Computed values

Formula & Symmetry & Case & Method & Average volume per atom [Å³/atom] & experiment \\
\hline
ordered GaSb0.8As0.2 & I-4m2 & - & PET-MAD-S 1.6 (machine-learned potential) & 28 & - \\
GeSiN2O & Cc & -2% uniaxial strain along [010] & PBEsol & 13 & - \\
Hf2ZrNbO8 & Pmm2 & - & PBE & 11 & - \\
rutile nickel difluoride & P42/mnm & - & LDA+U & 11 & volume = 11.11 Å³/atom (diffraction) \\
WO3 (tungstic oxide) & P4/nmm & - & r²SCAN & 14 & volume = 13.83 Å³/atom (diffraction) \\
Si2N2O & Cmc21 & +1% biaxial strain in the (100) plane & MACE-MPA-0 (machine-learned potential) & 12 & unstrained Si2N2O (Cmc21): volume = 11.70 Å³/atom (diffraction) \\
RuCo2NiSi8 & Pmmm & - & r²SCAN+rVV10 & 13 & - \\
ordered Ba0.5Sr0.5ZrO3 & Fm-3m & - & MACE-MPA-0 (machine-learned potential) & 15 & - \\
BiIn3O6 & R3 & (11-20) biaxial strain, ε = +2% & PBEsol & 14 & - \\
TiSiO4 (titanium orthosilicate) & Cmmm & +3% uniaxial deformation along [001] & SevenNet-l3i5 (machine-learned potential) & 9 & - \\
CoPt3Cu3 & Imm2 & (001) biaxial strain, ε = +0.75% & SevenNet-l3i5 (machine-learned potential) & 14 & - \\
PtPdTe4 & P21/c & +2.4% uniaxial deformation along [001] & PBEsol & 24 & - \\
TaMoC2 & P4/mmm & - & r²SCAN & 11 & - \\
Si2HfCN2 & P3m1 & - & PBE & 11 & - \\
GeSi3O8 & Immm & -1.5% biaxial strain in the (010) plane & rigid-ion Morse (force field) & 8 & - \\
NaLaTi2O6 (sodium lanthanum titanate) & Amm2 & - & PBE & 12 & - \\